Crystal	Symmetry	Functional	Result	measured
BaSr3Te2Se2	R-3m	HSE06	theoretical least direct gap 3.09 eV	-
lithium strontium bismuth telluride (LiSr4BiTe3)	P-3m1, No. 164	HSE06	theoretical least direct gap 2.11 eV; theoretical band gap with spin-orbit coupling 0.68 eV	-
BAs	P63mc	HSE06	theoretical least direct gap 3.24 eV; theoretical band gap with spin-orbit coupling 1.84 eV	BAs (F-43m): band gap = 1.8 eV (approximate value); BAs (zinc blende, F-43m): smallest direct gap = 4.12 eV (300 K, spectroscopic ellipsometry)
Na3Lu4YAg2O10	R-3m, No. 166	HSE06	theoretical least direct gap 4.54 eV	-
beryllium indium sulfide (BeIn2S4)	I-4, No. 82	HSE06	theoretical least direct gap 2.93 eV	-
lead scandium niobate	R3, No. 146	HSE06	theoretical least direct gap 4.09 eV; theoretical band gap with spin-orbit coupling 3.80 eV; density 7.89 g/cm³; energy above competing phases 28 meV/atom	Pb2ScNbO6 (alloy, Pm-3m): band gap = 3.2 eV (optical absorption edge)
MgMoO4	Cmcm	HSE06	theoretical least direct gap 5.48 eV	MgMoO4 (C2/m): band gap = 4.97 eV (single crystal, optical absorption edge)
CsSc4O2N3	P63/mmc	r2SCAN+rVV10	theoretical least direct gap 2.00 eV	-